Crystal  Space group  Case  Theory  Remark  Result  measured
ZnSiO3  Ibam  uniaxially strained by +1.2% along [001]  GGA-PBE  -  cell volume per atom 14.4 A^3/atom  unstrained ZnSiO3 (C2/c): volume = 11.05 Å³/atom (diffraction)
Al4B4Sb5As3  P3m1  -  r²SCAN  doubtful: it includes the strain energy of another functional's geometry  E_form 0.09 eV per atom  -
wurtzite InP  P63mc  -  PBEsol+D3(BJ)  without LO-TO splitting  maximum zone-center phonon frequency (no LO-TO splitting) 339 cm^-1  InP (zinc blende, F-43m): highest zone-centre phonon = 302 cm⁻¹ (confocal micro-Raman)
Zn2SnGeO6  R3  P = 4 GPa  PET-MAD-S 1.6 (machine-learned potential)  -  cell volume per atom 10.4 A^3/atom  -
alpha-AlF3  -  -  GGA-PBE  -  bulk modulus B_0 35 GPa  bulk modulus = 53.06 GPa (powder, 295 K, diamond-anvil X-ray diffraction)
SnZnO2  Pm  at 6 GPa  PBE+D3(BJ)  -  d_max from Zn to its first coordination shell 2.100 Å; ΔV/V_0 -8.541 %  -
CuAl  P3m1  -  GGA-PBEsol  -  near-Fermi-level density of states (DOS, window half-width ≈ 0.2 eV) 0.309 states/eV per atom; average band velocity magnitude at E_F 7.319 10⁵ m/s; unscreened plasma energy averaged over polarisation directions 6.960 eV; Drude plasma frequency for light polarized in the basal plane 6.904 eV; c-axis unscreened plasma energy 7.071 eV; mean ρ_0 × λ over crystal directions 10.02 10⁻¹⁶ Ω m²  -
KEuHfWO6  F-43m  P = 4.5 GPa  MACE-MPA-0 (machine-learned potential)  -  cell volume per atom 13.3 A^3/atom  -
2H-SiC  P63mc  +3% biaxial strain in the (0001) plane, other dimensions held  GGA-PBE  without LO-TO splitting  maximum zone-center phonon frequency (no LO-TO splitting) 786 cm^-1  unstrained SiC (3-layer polytype, F-43m): highest zone-centre phonon = 795 cm⁻¹ (Raman)
Cd3ZnTe2Se2  Pm  biaxially strained by -0.75% in the (001) plane  PBE+D4  -  harmonic average of the effective mass of holes over crystal directions 0.160 m0  -
Sn2CGe  R3m  +1.5% biaxial strain in the (0001) plane  LDA  doubtful  average band velocity magnitude at E_F 4.307 10⁵ m/s  -
HfSn3S2Se6  P3m1  biaxially strained by -0.8% in the (0001) plane  PBE+D3(BJ)  -  cell volume per atom 24.4 A^3/atom  -
Ge7C  P3m1  +3% shear deformation between [0001] and [1-100]  GGA-PBEsol  -  average nearest-neighbor distance 2.279 Å; distance from carbon to the closest atom in its first coordination shell 1.991 Å; d_max from C to its first coordination shell 2.016 Å  -
Mn2HgSn  Pmmm  -  PET-OMat-S (machine-learned potential)  not the ground state  E_form 0.26 eV per atom  -
SrPbZr2O6  I-42m  ε_biax = +3% in the (001) plane, all other strains zero  MACE-MPA-0 (machine-learned potential)  without LO-TO splitting  maximum zone-center phonon frequency (no LO-TO splitting) 716 cm^-1  -
CdMgPt4  P-6  -  GGA-PBEsol  -  E_form -0.40 eV per atom  -